Simulation summary

tetragonal InGa3N4 in P-4m2, tetragonal; PBEsol; G_VRH 87.55 GPa; modulus of elasticity (Hill average) 224.6 GPa; C11 318.2 GPa; C12 58.21 GPa; C13 138.1 GPa
orthorhombic PtNiSi2 in Pmn21, orthorhombic, (010) biaxial strain, ε = +4.5%; PBEsol; unit cell dimension a 3.655 Å; lattice constant b 5.117 Å; length of lattice vector c 6.018 Å; density 9.146 g/cm³; mean nearest-neighbour (NN) spacing 2.386 Å; smallest first-neighbour distance of silicon 2.364 Å
orthorhombic W2MoO9 in Cmmm, orthorhombic; r2SCAN (remark: doubtful); conduction-band effective mass 0.26 mₑ
GeTe, 2D sheet; PBEsol; E_vac − E_CBM 3.5 eV
CdHfO3 in Cm; PBE; unit cell dimension a 13.88 Å; lattice constant b 3.305 Å; length of lattice vector c 5.621 Å; density 8.727 g/cm³; mean nearest-neighbour (NN) spacing 2.112 Å; interaxial angle β in the conventional cell 90.26 degrees
monoclinic Sc6AlN7 in C2/m, monoclinic; PBE; G_VRH 151.9 GPa; modulus of elasticity (Hill average) 364.1 GPa; Hill-averaged Poisson ratio 0.199; longitudinal wave velocity of the polycrystalline aggregate 9.790 km s⁻¹; transverse acoustic velocity vT in polycrystalline form 6.002 km s⁻¹
cubic RbCl in Fm-3m, cubic, using the KCl cell parameters; GW (G0W0 from PBEsol); computed band-gap energy 8.2 eV [lab value: unstrained RbCl (Fm-3m): band gap = 8.3 eV]
tetragonal Ag2GaInTe4 in I-4, tetragonal; LDA; computed minimum direct band gap 0.191 eV [lab value: AgGa0.5In0.5Te2 (alloy, I-42d): band gap = 1.16 eV (film, 295 K, optical absorption edge)]